Calculated properties

PET-MAD-S 1.6 (machine-learned potential) gives NaAsF4 (R-3m) (remark: without LO-TO splitting) a highest optical phonon frequency at Γ of 437 cm^-1.
Experiment gives MgGeO3 (R-3) a highest zone-centre phonon of 719 cm⁻¹ (powder, 293 K, Raman spectroscopy). SevenNet-l3i5 (machine-learned potential) predicts that orthorhombic perovskite MgGeO3 (remark: without LO-TO splitting) has a highest optical phonon frequency at Γ of 709 cm^-1.
PBE+D3(BJ) predicts that ordered WSe1.75Te0.25 (No. 8) (+0.8% uniaxial strain along [010]) has a longest center-to-vertex distance in the W coordination polyhedron of 2.712 angstrom and an average strain perpendicular to the loading direction of -0.134 %.
rev-vdW-DF2 predicts that ordered W0.5Mo0.5S0.5Te1.5 (No. 26) (+3% biaxial strain in the (001) plane) has a longest center-to-vertex distance in the Te coordination polyhedron of 2.767 angstrom and a (001) out-of-plane strain of -1.555 %.
DFT (PBE) predicts that ZrW2TaSi4 (zirconium tungsten tantalum silicide) (No. 6) (remark: doubtful: it includes the strain energy of another functional's geometry) has a ΔHf of -0.3 eV per atom.
LAK gives InGa2Sb3 (indium gallium antimonide) (No. 8) (Cm order with 44% unlike pairs) (remark: doubtful: it includes the strain energy of another functional's geometry) a ΔHf of -0.3 eV per atom.
PBEsol0 predicts that ordered Si0.5Ge0.5 (No. 156) (+2% biaxial strain in the (10-10) plane) has a calculated smallest direct gap of 1.887 eV.
DFT-LDA predicts that TaWAs2 (tantalum tungsten arsenide) (No. 25) has a density of states N(E) averaged over approximately EF ± 0.2 eV of 0.398 states/eV per atom and a mean Fermi velocity ⟨vF⟩ of 4.622 10⁵ m/s.
DFT (PBEsol) predicts that BaSeS (No. 9) has a unit-cell parameter a of 9.330 angstrom, a unit-cell parameter b of 4.828 angstrom, a cell length c of 9.156 angstrom, a density of 4.494 g/cm^3, a nearest-neighbor distance averaged over all atoms of 2.582 angstrom and a β angle of the conventional unit cell of 117.1 degrees.
Stillinger-Weber (force field) predicts that Cd4Se3Te (P3m1) has a G_Hill of 26.88 GPa, a Hill Young's modulus EH of 68.29 GPa, a C11 of 85.26 GPa, a C12 of 32.15 GPa, a C13 of 29.40 GPa and a C33 of 93.30 GPa.
In experiments on HfO2 (Fm-3m), a = 5.11 Å (cubic) and the density is 10.43 g/cm³ (cubic). DFT (PBE) predicts that cubic HfO2 (No. 225) has a unit-cell parameter a of 5.096 angstrom, a density of 10.57 g/cm^3, a nearest-neighbor distance averaged over all atoms of 2.206 angstrom and a closest interatomic contact involving hafnium of 2.206 angstrom.
DFT (PBE) predicts that Ga5AlP4As2 (Cm) (remark: doubtful: it includes the strain energy of another functional's geometry) has a ΔHf of -0.4 eV per atom.